Computed values

VOF3 (space group Cm) was studied in HSE06, where its calculated VBM–CBM gap equals 5.0 eV.
Cr8 Mn3 Ni1 S16 (space group R3m, rhombohedral) was studied in HSE06, where its calculated VBM–CBM gap equals 1.5 eV.
Within HSE06, F1 Lu1 O3 Se1 (space group P2$_1$/c, monoclinic) is found to have a calculated VBM–CBM gap of 5.9 eV.
Within HSE06, Co4 O9 Ta2 (space group P$\bar{3}$c1, trigonal) is found to have a calculated VBM–CBM gap of 3.9 eV.
Within r²SCAN, Ir1 La2 Rh3 Si4 (space group P$\bar{4}$m2, tetragonal) is found to have a calculated VBM–CBM gap of 0.0 eV.
K2Pu2TiS6 (space group C2/m) was studied in HSE06, where its calculated VBM–CBM gap equals 1.0 eV.
K1 Mn1 Na1 Se3 (space group P$\bar{1}$, triclinic) was studied in HSE06, where its calculated VBM–CBM gap equals 0.0 eV.
Na2V3O5(PO4)2 (space group Pccn) was studied in HSE06, where its calculated VBM–CBM gap equals 2.5 eV.
Within HSE06, Er1 O4 Tb1 (space group Cm, monoclinic) (remark: 4f levels left out) is found to have a calculated VBM–CBM gap of 5.7 eV.
Ga9 Sc2 Zn1 (space group P4/mmm, tetragonal) was studied in r²SCAN, where its calculated VBM–CBM gap equals 0.0 eV.
Within HSE06, Cs2 Np1 Pd2 S4 (space group C2/m, monoclinic) is found to have a calculated VBM–CBM gap of 0.0 eV.
Within r²SCAN, La1 Si8 Y9 (space group P2$_1$, monoclinic) is found to have a calculated VBM–CBM gap of 0.0 eV.
F6 Na2 V1 (space group C2/m, monoclinic) was studied in r²SCAN+U, where its calculated VBM–CBM gap equals 1.4 eV.
Within HSE06, Cl8 Li5 Ni1 (space group Cmmm, orthorhombic) is found to have a calculated VBM–CBM gap of 1.3 eV.
Within HSE06, TmP5O14 (space group C2/c) (remark: 4f levels left out) is found to have a calculated VBM–CBM gap of 7.5 eV.
Within r²SCAN, Co1 Ge2 Zr6 (space group P$\bar{6}$2m, hexagonal) is found to have a calculated VBM–CBM gap of 0.0 eV.
Within r²SCAN+U, Ac1 As1 O6 V1 (space group P312, trigonal) is found to have a calculated VBM–CBM gap of 1.5 eV.
Within HSE06, low tridymite (silicon dioxide) (space group Cc, monoclinic) is found to have a calculated VBM–CBM gap of 7.5 eV. Experimentally, SiO2 (amorphous) has a band gap of 9.1 eV.
ordered ZrSe$_{0.5}$S$_{1.5}$ (space group Pmn2$_1$, orthorhombic) was studied in HSE06, where its calculated VBM–CBM gap equals 1.5 eV.
C$_9$H$_{10}$N$_4$S$_2$ (space group P$\bar{1}$, triclinic) was studied in HSE06, where its calculated VBM–CBM gap equals 4.2 eV.
NaSbS2 (space group C2/m) was studied in HSE06, where its calculated VBM–CBM gap equals 0.9 eV. Experiment gives NaSbS2 (monoclinic, C2/c) a band gap of 1.73 eV (powder, 300 K, UV-Vis diffuse reflectance).
In3 S6 Y1 (space group P2$_1$/m, monoclinic) was studied in r²SCAN, where its calculated VBM–CBM gap equals 1.6 eV.
Bi3 La1 Y2 (space group Immm, orthorhombic) was studied in HSE06, where its calculated VBM–CBM gap equals 0.0 eV.
Ca1 O6 Po1 Ra2 (space group Fm$\bar{3}$m, cubic) was studied in HSE06, where its calculated VBM–CBM gap equals 3.1 eV.